PET-MAD-S 1.6 (machine-learned potential) predicts that InGa3P2Sb2 in P-4m2 (-1% biaxial strain in the (001) plane) has a mean atomic volume of 25.5 Å³ per atom.

r2SCAN+rVV10 gives Ba2Cu3AgO4 in No. 12 a mean atomic volume of 16.7 Å³ per atom.

DFT-LDA gives thortveitite-type yttrium pyrosilicate a mean atomic volume of 12.7 Å³ per atom. When it is measured, the volume is 12.92 Å³/atom (280 K, diffraction).

HSE06 hybrid DFT predicts that CaCu2SiS4 in No. 121 (+0.8% strain applied along the [100] axis) has a mean atomic volume of 20.0 Å³ per atom.

HSE03 predicts that tau-manganese aluminum ((110) in-plane biaxial strain of -2.4%) (remark: doubtful) has a mean atomic volume of 14.7 Å³ per atom.

optPBE-vdW gives Sr2CuPbTe4 in No. 10 a mean atomic volume of 34.6 Å³ per atom.

HSE06 hybrid DFT predicts that Mg2STe in No. 156 ((0001) in-plane biaxial strain of +2.25%) has a mean atomic volume of 28.4 Å³ per atom.

BEEF-vdW predicts that Lu2ZnC in P63/mmc has a mean atomic volume of 20.0 Å³ per atom.

r2SCAN meta-GGA predicts that CsNaWCl6 in No. 149 has a mean atomic volume of 33.9 Å³ per atom.

r2SCAN meta-GGA gives MgAs3P in No. 7 a mean atomic volume of 22.5 Å³ per atom.

r2SCAN meta-GGA gives tellurium trioxide in No. 167 (+1.6% strain applied along the [0001] axis) a mean atomic volume of 11.5 Å³ per atom. Experimentally, unstrained TeO3 (R-3c) has a volume of 11.27 Å³/atom (diffraction).

r2SCAN-L predicts that BeAuVO4 in No. 82 has a mean atomic volume of 13.1 Å³ per atom.

rigid-ion Morse (force field) gives Zn2Al2O5 in No. 46 a mean atomic volume of 9.5 Å³ per atom.

CHGNet 0.3.0+D3(BJ) (machine-learned potential) gives copper selenite in No. 2 (at 4 GPa) (remark: not the ground state) a mean atomic volume of 11.6 Å³ per atom. In experiments on CuSeO3 (P21/c) at ambient pressure, the volume is 13.36 Å³/atom (diffraction).

HSE06 hybrid DFT gives La2ZnO2 in No. 139 a mean atomic volume of 22.1 Å³ per atom.

PET-MAD-S 1.6 (machine-learned potential) gives Y2In2S in R-3m (-1% biaxial strain in the (0001) plane) a mean atomic volume of 26.0 Å³ per atom.

HSE06 hybrid DFT gives Cd3Hg2SeTe4 in No. 160 ((10-10) in-plane biaxial strain of -2.4%) a mean atomic volume of 33.2 Å³ per atom.

rVV10 gives B19 VPt a mean atomic volume of 14.5 Å³ per atom. Experimentally, VPt (P4/mmm) has a volume of 14.08 Å³/atom (diffraction).

WC predicts that chalcopyrite silver indium sulfide in No. 122 has a mean atomic volume of 24.2 Å³ per atom. Experiment gives it a volume of 24.16 Å³/atom (diffraction).

SOGGA predicts that Fe2P in I4/mcm has a mean atomic volume of 10.6 Å³ per atom. In experiments on Fe2P (P-62m), the volume is 10.77 Å³/atom (diffraction).

PET-OMat-S (machine-learned potential) gives AgTaWMo in No. 6 a mean atomic volume of 17.0 Å³ per atom.

rVV10 predicts that MoWSe4 in No. 187 has a mean atomic volume of 21.4 Å³ per atom.

r2SCAN meta-GGA predicts that KMg3ZnPAs2 in No. 25 has a mean atomic volume of 23.7 Å³ per atom.

vdW-DF2 gives SrAgZnGa in No. 8 a mean atomic volume of 26.6 Å³ per atom.